When rutile GeO2 in P42/mnm is calculated with DFT-LDA, the energy of formation is -2.02 eV/atom. In the lab, GeO2 (P42/mnm) shows a formation enthalpy of -580.1 kJ/mol (298.15 K).
When chalcopyrite ZnGeP2 (r2SCAN-optimized structure) is calculated with evGW0, the theoretical least direct gap is 2.17 eV. In experiments on ZnGeP2 (I-42d), the smallest direct gap is 2.37 eV (chalcopyrite, 300 K, A transition, pseudodirect material).